1. In2AlSb2As (P3m1, #156): PBEsol volume per atom 30.6 Å³/atom
2. zinc blende tantalum monocarbide: r2SCAN volume per atom 14.0 Å³/atom; vs lab value: TaC (Fm-3m): volume = 11.04 Å³/atom (diffraction)
3. KNaH2SeS (Pm): r2SCAN volume per atom 22.5 Å³/atom
4. Al2PN (P-4m2, #115): PBEsol volume per atom 14.8 Å³/atom
5. SiC (P-6m2): PBEsol+D3(BJ) volume per atom 10.8 Å³/atom; vs lab value: SiC (R3m): volume = 10.35 Å³/atom (diffraction)
6. potassium zinc antimonide (KZnSb) (P-6m2, #187): revPBE+D3(BJ) volume per atom 30.6 Å³/atom; vs lab value: KZnSb (P63/mmc): volume = 31.24 Å³/atom (diffraction)
7. MoSiO4 (Cmmm, #65): PET-OMAD-S (machine-learned potential) volume per atom 9.3 Å³/atom
8. ordered Sn0.5Ge0.25Si0.25O2 (C2/m, #12): PBEsol volume per atom 10.6 Å³/atom
9. nickeline (nickel monoarsenide) (P6_3/mmc, #194): PBE volume per atom 14.5 Å³/atom; vs lab value: volume = 14.07 Å³/atom (diffraction)
10. barium copper oxide (Ba2CuO3) (Immm, #71): SevenNet-l3i5 (machine-learned potential) volume per atom 17.6 Å³/atom
11. rock salt barium sulphide: MACE-MPA-0 (machine-learned potential) volume per atom 33.8 Å³/atom; vs lab value: volume = 32.58 Å³/atom (diffraction)
12. Ga4Al2SbP2N3 (Pm, #6): PET-MAD-S 1.6 (machine-learned potential) volume per atom 16.2 Å³/atom
13. lead tin selenide (PbSnSe2) (Pmm2, #25): r2SCAN volume per atom 28.8 Å³/atom
14. VSeTe (P-3m1): rev-vdW-DF2 volume per atom 22.8 Å³/atom
15. zinc blende beryllium telluride: GFN1-xTB (tight binding) volume per atom 21.4 Å³/atom
16. MnFe (Pm-3m): PET-OMat-S (machine-learned potential) volume per atom 11.1 Å³/atom
17. rubidium selenide (Rb2Se3) (Cmc2_1, #36): PET-OMAD-S (machine-learned potential) volume per atom 32.2 Å³/atom; vs lab value: volume = 34.02 Å³/atom (diffraction)
18. ordered WS1.2Se0.8 (Cm, #8): PBE+D3(BJ) volume per atom 18.5 Å³/atom
19. zinc telluride: r2SCAN volume per atom 28.5 Å³/atom; vs lab value: volume = 28.08 Å³/atom (diffraction)
20. CuIn4 intermetallic (Ccce, #68): PBEsol volume per atom 22.6 Å³/atom
21. beta-lanthanum metal: PBEsol volume per atom 33.7 Å³/atom; vs lab value: volume = 37.03 Å³/atom (diffraction)
22. BN (P-6m2): LDA volume per atom 8.7 Å³/atom; vs lab value: BN (F-43m): volume = 5.91 Å³/atom (diffraction)
23. ordered Ge0.75Sn0.25 (R3m, #160): PBE volume per atom 27.0 Å³/atom
24. ordered TiSn0.5Si0.5O4 (I-4m2, #119): PBEsol volume per atom 10.8 Å³/atom
25. dipotassium trisulfide (Cmc2_1, #36): SevenNet-l3i5 (machine-learned potential) volume per atom 28.5 Å³/atom; vs lab value: volume = 27.08 Å³/atom (diffraction)
26. La3Sc2GaTe9 (P31m): PBE+D3(BJ) volume per atom 36.9 Å³/atom
27. ordered Mg0.75Zn0.25S (P-43m, #215): PBEsol volume per atom 21.7 Å³/atom
28. ordered Rb0.5Li0.5F (C2/c, #15): SevenNet-l3i5 (machine-learned potential) volume per atom 16.7 Å³/atom; vs lab value: volume = 15.92 Å³/atom (diffraction)
29. strontium magnesium iridium oxide (Sr3MgIrO6) (R-3c, #167): MACE-MPA-0 (machine-learned potential) volume per atom 14.0 Å³/atom
30. titanium vanadium nitride (Ti2VN3) (I4/mmm, #139): PET-OMat-S (machine-learned potential) volume per atom 9.4 Å³/atom
31. Sc2ZnS4 (Fd-3m): PBEsol volume per atom 20.1 Å³/atom
32. indium aluminum gallium arsenide (In4AlGaAs6) (C222, #21): PET-MAD-S 1.6 (machine-learned potential) volume per atom 26.5 Å³/atom